ordered Sn0.625Ge0.125Si0.25 (Cm) by DFT (PBE) → density of states within about 0.2 eV of the Fermi level 0.048 states/eV per atom
Sn (Ia-3), +2% uniaxial strain along [001] by DFT (PBEsol) → density of states within about 0.2 eV of the Fermi level 0.301 states/eV per atom, energy relative to the unstrained cell 1.888 meV/atom, uniaxial stress, positive in tension 0.928 GPa
ordered In0.25Ga0.75Se0.5S0.5 (P3m1), uniaxial ε_[1-100] = +3%, ε⊥ = 0 by MACE-MPA-0+D3(BJ) (machine-learned potential) (remark: without LO-TO splitting) → highest zone-center phonon 301 cm⁻¹
Pb2RuTaO6 (P4/mmm) by DFT (PBE) (remark: doubtful: it includes the strain energy of another functional's geometry) → formation energy -1.57 eV per atom
ordered Si0.5Ge0.5O2 (P1) by HSE06@PBE → calculated band gap 5.96 eV
antifluorite diiridium phosphide by PET-OMat-S (machine-learned potential) → volume 14.6 Å³ per atom; vs experiment: volume = 14.19 Å³/atom (diffraction)
ordered Sn0.2Si0.3Ge0.5 (R3m) by rVV10 (remark: doubtful: it includes the strain energy of another functional's geometry) → formation energy 0.12 eV per atom
ordered TaAs0.5P0.5 (Imm2), under uniaxial strain of +4.5% in the [010] direction by rev-vdW-DF2 → calculated band gap 0.00 eV
Cr4PtSi (Pccm) by DFT (PBE) → largest spin moment on one atom 1.190 μB
ordered MoSe0.5Te1.5 (P3m1) by rev-vdW-DF2 → lattice constant a 3.476 Å, lattice constant c 13.79 Å, density 7.522 g/cm³, mean distance to the nearest neighbour 2.672 Å
Ca2In2O5 (Ima2) by DFT (PBE) (remark: doubtful) → hole mass (harmonic mean over directions) 0.917 m_e
L11 PtCu (R-3m) by PET-OMat-S (machine-learned potential) → volume 13.9 Å³ per atom
ordered ZnS0.875Se0.125 (P3m1), under uniaxial strain of +3% in the [0001] direction by DFT (LDA) → energy relative to the unstrained cell 6.222 meV/atom, uniaxial stress, positive in tension 3.892 GPa
ordered Hf0.25Zr0.75O2 (P-4m2), -2.4% isotropic strain within the (001) plane by DFT (PBEsol) → hole mass (harmonic mean over directions) 1.131 m_e, energy relative to the unstrained cell 24.36 meV/atom, mean in-plane stress, positive in tension -14.96 GPa
SiGe5P8 (Pm) by DFT (PBEsol) (remark: doubtful: it includes the strain energy of another functional's geometry) → formation energy 0.22 eV per atom
wurtzite aluminum monophosphide (P63mc) by HSE06@PBE → calculated smallest direct gap 3.284 eV; vs experiment: AlP (zincblende, F-43m): smallest direct gap = 3.62 eV (300 K, excitonic gap, photoluminescence)